Simulation summary

[mBJ] rock-salt strontium sulfide in Fm-3m, cubic, geometry: r2SCAN-rVV10: theoretical electronic band gap = 3.54 eV; vs experiment: band gap 4.1 eV
[r2SCAN+rVV10] Fe2BP3O12 in P63/m, hexagonal: theoretical smallest direct gap = 2.30 eV